{"compound": "Co₇Pd₂Y₃", "space_group": "R3̄m", "method": "SevenNet-0 (machine-learned potential)", "remark": "without LO-TO splitting", "ω_max(Γ) [1/cm]": 253}
{"compound": "Mn2Fe5Ni3", "space_group": "P2/m", "method": "MACE-MPA-0 (machine-learned potential)", "remark": "without LO-TO splitting", "ω_max(Γ) [1/cm]": 269}
{"compound": "AsBrSr₂", "space_group": "R3̄m", "method": "PBEsol", "remark": "without LO-TO splitting", "ω_max(Γ) [1/cm]": 158}
{"compound": "Fe₂S₃", "space_group": "P3̄1c", "method": "PET-OMat-S (machine-learned potential)", "remark": "without LO-TO splitting", "ω_max(Γ) [1/cm]": 357}
{"compound": "Au₂CdS₄Si", "space_group": "Pmn2₁", "method": "PET-OMat-S (machine-learned potential)", "remark": "without LO-TO splitting", "ω_max(Γ) [1/cm]": 483}
{"compound": "Bi₂CuSn", "space_group": "I4̄2d", "method": "PET-OMAD-S (machine-learned potential)", "remark": "without LO-TO splitting", "ω_max(Γ) [1/cm]": 194}
{"compound": "Hg3Be2Te5", "space_group": "R-3m", "method": "PET-OMAD-S (machine-learned potential)", "remark": "without LO-TO splitting", "ω_max(Γ) [1/cm]": 257}
{"compound": "Ga₂TaZn", "space_group": "P4/mmm", "method": "BEEF-vdW", "remark": "without LO-TO splitting", "ω_max(Γ) [1/cm]": 211}
{"compound": "rhombohedral S", "space_group": "R3̄", "method": "rev-vdW-DF2", "remark": "without LO-TO splitting", "ω_max(Γ) [1/cm]": 439, "measured": "highest zone-centre phonon = 471 cm⁻¹ (183 K, Raman)"}
{"compound": "HfO₄Si", "space_group": "Cmmm", "method": "PBEsol", "remark": "without LO-TO splitting", "ω_max(Γ) [1/cm]": 847, "measured": "HfO4Si (I41/amd): highest zone-centre phonon = 1022 cm⁻¹ (powder, Raman spectroscopy)"}
{"compound": "CaO₄SiSr", "space_group": "Cmcm", "method": "MACE-MPA-0 (machine-learned potential)", "remark": "without LO-TO splitting", "ω_max(Γ) [1/cm]": 779}
{"compound": "Cr₂NbO₈Ti", "space_group": "C222", "method": "SevenNet-l3i5 (machine-learned potential)", "remark": "without LO-TO splitting", "ω_max(Γ) [1/cm]": 768}